{"formula": "perovskite YTiO3", "experiment": "volume = 11.55 Å³/atom (293 K, diffraction)", "xc": "r2SCAN+U", "volume [A^3/atom]": 11.6}
{"formula": "Zr12Au4C9Bi6", "sg": "P31m", "xc": "DFT-r2SCAN", "volume [A^3/atom]": 18.7}
{"formula": "Ge15As8Te4", "sg": "Pm-3n", "xc": "r2SCAN+rVV10", "volume [A^3/atom]": 22.1}
{"formula": "Nb4Co3NiSn4H", "sg": "Cm, No. 8", "case": "spin-paired calculation", "xc": "DFT-r2SCAN", "volume [A^3/atom]": 16.4}
{"formula": "Mg2Zn2Ti3O10", "sg": "C2/c, No. 15", "xc": "DFT-HSE06", "volume [A^3/atom]": 11.0}
{"formula": "Mg4ScHf3N8", "sg": "P-4m2", "xc": "DFT-r2SCAN", "volume [A^3/atom]": 11.1}
{"formula": "Co12Zn3InN3", "sg": "R-3m, No. 166", "xc": "DFT-r2SCAN", "volume [A^3/atom]": 10.8}
{"formula": "ordered In0.25Al0.75Sb", "sg": "Pmn2_1, No. 31", "xc": "r2SCAN+rVV10", "volume [A^3/atom]": 30.4}
{"formula": "ordered RbLiSe0.5S0.5", "sg": "P4mm, No. 99", "xc": "r2SCAN+rVV10", "volume [A^3/atom]": 24.6}
{"formula": "Zr2Be15Al2", "sg": "R-3m", "xc": "DFT-r2SCAN", "volume [A^3/atom]": 10.2}
{"formula": "Ba5(BO3)3Br", "sg": "P2_1, No. 4", "xc": "r2SCAN+rVV10", "volume [A^3/atom]": 17.5}
{"formula": "LaLuS3", "sg": "Pnma, No. 62", "xc": "DFT-r2SCAN", "volume [A^3/atom]": 23.3}
{"formula": "Co3Pt", "sg": "Pmma", "xc": "DFT-r2SCAN", "volume [A^3/atom]": 12.2}
{"formula": "Hf8Cd2Al2N5", "sg": "R3m, No. 160", "xc": "DFT-r2SCAN", "volume [A^3/atom]": 15.2}
{"formula": "La2WO6", "sg": "Pmn2_1, No. 31", "experiment": "volume = 15.04 Å³/atom (298 K, diffraction)", "xc": "DFT-HSE06", "volume [A^3/atom]": 15.0}
{"formula": "Mo2Tc2C3", "sg": "P6_3/mmc, No. 194", "xc": "DFT-PBEsol", "volume [A^3/atom]": 10.6}